First-principles data

compound & symmetry & system & functional & result & measured \\
\hline
Ti9Ni7Ge8 & Pm & neutral Ti vacancy & r2SCAN & change in total supercell magnetisation on introducing a vacancy 1.98 μ_B & - \\
NiFe$_2$Mn & P4/mmm & - & r2SCAN & net magnetic moment μ 2.5 μB/atom & - \\
WV$_3$O$_{10}$ & Pm & - & r2SCAN & volumetric mass density 4.71 g/cc; energy above the convex hull of competing phases 41 meV atom⁻¹; E$_{coh}$ per atom 6.03 eV/atom; N(E$_F$) 0.13 per eV per atom & - \\
MoBa$_2$O$_5$ & Pna2$_1$ & - & r²SCAN+U & electronic contribution to the dielectric constant 4.28; minimum optical phonon frequency at q = 0 38 cm⁻¹; max. Gamma-point phonon frequency (incl. LO/TO splitting) 834 cm⁻¹ & - \\
Sr7Ta2O12 & R32 & - & r2SCAN & calculated E$_g$^dir 4.51 eV & - \\
Al$_2$Cu$_3$Sr & Cmmm & - & r2SCAN & bulk modulus K 85 GPa & - \\
CoFe$_6$Ge & P4/mmm & - & r2SCAN & net magnetic moment μ 2.2 μB/atom & - \\
ordered Mg$_{0.5}$Hg$_{0.5}$Se$_{0.5}$S$_{0.5}$ & R3m & - & r²SCAN+rVV10 & bulk modulus K 55 GPa & - \\
Sr$_4$Sb$_2$O & I$\bar{4}$2d & - & revTPSS & E$_{form}$ -1.4 eV/atom & - \\
TaSrF$_7$ & P2$_1$/m & - & r2SCAN & G 31.2 GPa; modulus of elasticity in tension 79.5 GPa & - \\
PtHf & P6$_3$/mmc & - & r2SCAN & mean atomic volume 20 Å³/atom & PtHf (Pm-3m): volume 16.85 Å³/atom (diffraction) \\
Ni$_2$CaSi$_2$ & I4/mmm & - & r2SCAN & volumetric mass density 4.69 g/cc; energy above the convex hull of competing phases -44 meV atom⁻¹; E$_{coh}$ per atom 4.80 eV/atom; N(E$_F$) 0.54 per eV per atom & - \\